DFT results

According to PBE+D3(BJ), trigonal Ga4TeSe2S [P3m1, #156] has a volume of 25.1 Å³ per atom. According to MEAM (force field), FeCo4Ni3 [P-4m2] has a lowest optical phonon at the zone centre (negative if imaginary) of 148.9 cm⁻¹. At the optB88-vdW level, trigonal AuTlAsCl [P3m1, #156] (at 2 GPa) shows a density of states within about 0.2 eV of the Fermi level of 0.622 states/eV per atom. At the PET-OMAD-S (machine-learned potential) level, tetragonal Cd5Se2Te3 [I-4m2, #119] shows an energy of formation of -0.44 eV per atom. At the DFT-LDA level, orthorhombic CuSn2Zn3O6 (copper tin zinc oxide) [Pmm2, #25] (at 6 GPa) shows a volume of 11.9 Å³ per atom. At the WC level, μ-Mo6Co7 (-0.8% biaxial strain in the (0001) plane) shows a density of states within about 0.4 eV of the Fermi level of 1.159 states/eV per atom, a spin polarisation near the Fermi level of -4.35 % and a largest spin moment on one atom of 0.871 μB. At the r2SCAN meta-GGA level, AlB4N3As2 [Cm] (at 1 GPa) shows a calculated smallest direct gap of 1.552 eV. According to DFT (PBEsol), monoclinic In3AlN4 (indium aluminum nitride) [Pc, #7] has a volume of 14.0 Å³ per atom. At the MACE-MPA-0 (machine-learned potential) level, trigonal Hg8S7Se [P3m1, #156] shows an energy of formation of -0.14 eV per atom. According to r2SCAN meta-GGA, rhombohedral intermetallic Nb3WMo3 [R3m, #160] has a volume of 17.1 Å³ per atom. According to PET-MAD-S 1.6 (machine-learned potential), hexagonal hafnium disilicide [P6/mmm, #191] has an energy relative to the Cmcm structure of 372.5 meV/atom. According to MACE-MPA-0 (machine-learned potential), tetragonal Nb3Mo3C4 (niobium molybdenum carbide) [P4mm, #99] (+0.8% biaxial strain in the (001) plane) has a volume of 12.5 Å³ per atom. At the DFT (PBEsol) level, orthorhombic intermetallic CoCu3 [Cmmm, #65] (+3% uniaxial strain along [100], other dimensions held) shows a density of states within about 0.2 eV of the Fermi level of 0.707 states/eV per atom, a mean Fermi velocity of 3.347 10⁵ m/s, a spin polarisation near the Fermi level of -51.49 %, a largest spin moment on one atom of 1.390 μB, an energy relative to the unstrained cell of 7.007 meV/atom and a uniaxial stress, positive in tension of 7.665 GPa. At the MACE-MPA-0 (machine-learned potential) level, δ-tungsten mononitride (+1.5% uniaxial strain along [11-20]) (remark: without LO-TO splitting) shows a top optical phonon of 569 cm⁻¹. At the GW (G0W0 from PBE) level, trigonal InAlN2 (indium aluminum nitride) [P3m1, #156] shows a calculated band gap of 1.68 eV. In experiments on Al0.5In0.5N (alloy, wurtzite, P63mc), the optical gap is 2.56 eV (film, sputtered on sapphire, degenerate n-type 10^20-10^21 cm-3, Burstein-Moss shifted). According to DFT (PBE), Co3Ir [Pmm2] (+1% biaxial strain in the (001) plane) has a density of states within about 0.2 eV of the Fermi level of 1.113 states/eV per atom, a spin polarisation near the Fermi level of -25.39 %, a largest spin moment on one atom of 1.807 μB, an energy relative to the unstrained cell of 2.896 meV/atom and a mean in-plane stress, positive in tension of 3.970 GPa. According to PET-OMAD-S (machine-learned potential), AlGeSiO6 [P2] (+0.8% biaxial strain in the (001) plane) has a volume of 16.1 Å³ per atom. According to DFT (PBEsol), monoclinic WMoSi4 (tungsten molybdenum silicide) [P2, #3] (+2% biaxial strain in the (001) plane) has a lattice constant a of 4.672 Å, a lattice constant b of 6.726 Å, a lattice constant c of 7.862 Å, a density of 7.907 g/cm³, a mean distance to the nearest neighbour of 2.593 Å and a shortest distance from Si to its first shell of neighbours of 2.582 Å. At the DFT-LDA level, K4HgAs2 [R-3m] shows a hole mass (harmonic mean over directions) of 1.908 m_e. At the PET-OMAD-S (machine-learned potential) level, cubic intermetallic Cd2AuAg [Fm-3m, #225] (on the lattice of Mg2AuAg) (remark: without LO-TO splitting) shows a top optical phonon of 149 cm⁻¹. At the MACE-MPA-0 (machine-learned potential) level, orthorhombic CdZnTe2 (cadmium zinc telluride) [Pmn2_1, #31] (-1% biaxial strain in the (001) plane) shows a volume of 32.7 Å³ per atom. According to DFT (PBEsol), monoclinic Al5InGa2Sb2As6 [Pm, #6] has a volume of 24.9 Å³ per atom. At the SevenNet-0 (machine-learned potential) level, hexagonal Ba2Ag2PAs [P-6m2, #187] shows an elastic constant C44 of 17.77 GPa. At the r2SCAN+D3(BJ)-ATM level, Li13Sn5 [P-3m1] shows a volume of 17.5 Å³ per atom. As measured, it has a volume of 18.20 Å³/atom (diffraction). According to B3LYP, Sc2GaAl2Sb5 [Cm] (Cm order with 50% unlike pairs) (remark: doubtful: it includes the strain energy of another functional's geometry) has an energy relative to the Imm2 order of 3.224 meV/atom. At the DFT (PBEsol) level, tetragonal intermetallic Fe2Pt3Co3 [P4mm, #99] (+1.6% biaxial strain in the (001) plane) shows a strain normal to the (001) plane of -2.007 %. At the DFT (PBEsol) level, orthorhombic intermetallic W2PdNi [Pmmm, #47] shows a volume of 14.0 Å³ per atom. At the MACE-MPA-0 (machine-learned potential) level, orthorhombic intermetallic Fe3Co2Ni7 [Amm2, #38] (+2% uniaxial strain along [001]) shows a volume of 11.3 Å³ per atom. According to GLLB-SC, rhombohedral Zn2STe [R3m, #160] (-0.8% biaxial strain in the (0001) plane) has a mean electron mass of 0.16 electron masses. At the DFT (PBE) level, nickel (+2.4% biaxial strain in the (111) plane) shows a net moment of 0.62 μB per atom. In experiments on unstrained Ni (fcc, Fm-3m), the saturation moment per atom is 0.606 μB (0 K). At the DFT (PBE) level, hexagonal intermetallic SrInBi [P6_3/mmc, #194] (on the lattice of SrAgBi) shows a mean distance to the nearest neighbour of 3.102 Å and a mean distance from the In site to its 3 nearest neighbours of 2.853 Å. According to r2SCAN meta-GGA, orthorhombic Mg3FeB8 (magnesium iron boride) [Cmmm, #65] (+1.5% biaxial strain in the (001) plane) has a density of states within about 0.4 eV of the Fermi level of 0.270 states/eV per atom, a spin polarisation near the Fermi level of -14.62 % and a largest spin moment on one atom of 3.016 μB.